formula & symmetry & system & experimental value & functional & remark & result \\
\hline
Na2AgCu3O6 & C2/m & temperature: 300 & - & r2SCAN+U & - & maximum directional κL at 300 K from the r2SCAN+U phonon Boltzmann transport equation 25.78 W/m·K; orientation-averaged κph at 300 K with all elements monoisotopic (Boltzmann transport, r2SCAN with a Hubbard U correction) 10.35 W/m·K; Γ_4ph/Γ_total of heat-carrying phonons at 300 K (r2SCAN+U, BTE) 14.9 %; mean free path at which the normalized cumulative κph reaches 0.5 at 300 K in r²SCAN+U BTE calculations 14.1 nm; κL along a at 300 K (BTE, r2SCAN+U) 2.52 W/m·K; b-axis lattice thermal conductivity κl at T = 300 K from Boltzmann transport theory at the r²SCAN+U level 25.78 W/m·K \\
KMgI3 & Pnma & - & - & r2SCAN+rVV10 & - & net magnetic moment μ 0.00 Bohr magnetons per atom \\
CaSc2Se4 & P2/m & - & - & phonons at Γ and the response to a field (r2SCAN+rVV10) & - & DC dielectric constant specified in the AMSET settings 16.1; effective polar-optical-phonon (POP) energy 35 meV \\
Y2ThSi12O4 & R-3m & - & - & r2SCAN meta-GGA & - & modulus of elasticity in shear 71 GPa; Young's modulus (Y) 174 GPa \\
LaAgTi2O6 & R32 & - & - & Meep, on r2SCAN with the gap of HSE06 & - & zone efficiency of a planar lens at 532 nm 61 % \\
(111)-oriented Al3SbTe3 surface & Pmm2 & - & - & r2SCAN+rVV10 & - & γ_surf 0.53 J m-2 \\
Cu2AlO2 & P-3m1 & - & - & r2SCAN meta-GGA & - & ratio of the two largest principal plasma energies (smaller/larger) 1; solar absorptance of a flat surface 58 %; T_vis (daylight, 10 nm thick film) 73 %; quasi-static Q_LSPR (−ε1/ε2) at 633 nm 0.10; reflectance at 633 nm 40 %; polarization-dependent reflectance difference (633 nm) 29 points \\
MgAl2S4 & Imma & - & MgAl2S4 (Pnma): band gap = 4.14 eV (single crystal, 300 K, optical energy gap) & r2SCAN meta-GGA & - & calculated smallest direct gap 2.05 eV \\
Pt2VO6 & C2/m & temperature: 300, grain: 50 & - & r2SCAN+U & - & Γ_4ph/Γ_total of heat-carrying phonons at 300 K (r2SCAN+U, BTE) 2.2 %; mean free path at which the normalized cumulative κph reaches 0.5 at 300 K in r²SCAN+U BTE calculations 171.0 nm; fraction of bulk lattice thermal conductivity retained at a grain size of 50 nm (300 K, r2SCAN+U) 29 % \\
LaTh4GaAs4 & I4/m & - & - & r2SCAN+rVV10 & - & D_calc 8.62 g/cm³; energy relative to competing phases 47 meV per atom; E_coh 5.88 eV/atom; electronic density of states at the Fermi level N(EF) 0.44 per eV per atom \\
Li2LuCu2Te4 & R-3m & - & - & r2SCAN+D4 & - & net magnetic moment μ 0.00 Bohr magnetons per atom \\
WS2 & P31m & - & WS2 (P63/mmc): Young's modulus = 302.4 GPa (monolayer) & r2SCAN+rVV10 & - & modulus of elasticity in shear 36 GPa; Young's modulus (Y) 88 GPa \\
Hg2TaNbO6 & P1 & - & - & an independent-particle absorption spectrum (r2SCAN, shifted to HSE06's gap) & - & calculated optical absorption edge minus bandgap 0.41 eV; birefringence Δn at 589 nm 0.428; 589 nm refractive index 2.16 \\
In5Ge5Si5AsP4 & Pmn21 & - & - & r2SCAN+rVV10 & without LO-TO splitting & top zone-centre optical mode 455 1/cm \\
corundum-type Ga2O3 & - & - & Ga2O3 (C2/m): formation enthalpy = -1089 kJ/mol (298.15 K) & r2SCAN meta-GGA & - & formation energy -2.07 eV/atom \\
Bi2MgO6 & P321 & - & - & r2SCAN meta-GGA & - & compression modulus 122 GPa \\